First-principles data

Mg2PN3 (Cmc21), -2.4% uniaxial strain along [010] by HSE06+BSE -> binding energy of the lowest direct exciton 0.534 eV, energy of the lowest bright exciton 5.348 eV, refractive index at 589 nm with excitons 2.103
trigonal CdS (cadmium(II) sulfide) (P3m1, no. 156) by HSE06 hybrid DFT -> computed smallest direct gap 2.136 eV; vs observed: CdS (P63mc): band gap = 2.42 eV
AlSb (Cmcm) by PET-OMAD-S (machine-learned potential) -> formation energy 0.01 eV/atom; vs observed: AlSb (zincblende, F-43m): formation enthalpy = -50.2 kJ/mol (300 K)
triclinic BeHgGe2As4 (P1, no. 1) by DFT (PBEsol) -> volume 22.3 Å³/atom
C28H16N2 (C2/c), at 3 GPa by DFT-LDA -> volume 8.2 Å³/atom; vs observed: C28H16N2 (C2/c) at ambient pressure: volume = 10.38 Å³/atom (190 K, diffraction)
orthorhombic BaYb2NiO5 (Immm, no. 71), -0.75% uniaxial strain along [001] by HSE06 hybrid DFT -> volume 13.0 Å³/atom; vs observed: unstrained BaYb2NiO5 (Immm): volume = 13.11 Å³/atom (diffraction)
Sc2GaAlN4 (P4mm) by HLE17 -> computed smallest direct gap 0.776 eV
tetragonal AgCu2AsSe4 (P-42m, no. 111) by HSE12s -> computed band gap 0.00 eV